1. MoPtS4 (P-3m1): GFN1-xTB (tight binding) density of states N(E) averaged over approximately EF ± 0.4 eV 0.391 states/eV per atom
2. SnO (Pmn2₁), -0.5% axial strain in the [001] direction: PBE0@PBE calculated Eg 2.65 eV; vs lab value: unstrained SnO (P4/nmm): band gap 0.7 eV
3. Mg₂CdZn₃O₆ (Pmmm), +0.8% (001) biaxial strain: DFT (PBEsol) volume per atom 10.4 Å³/atom
4. ordered Mg₀.₃₇₅Zn₀.₆₂₅O (Imm2), +1.5% (010) biaxial strain: rigid-ion Morse (force field) volume per atom 12.5 Å³/atom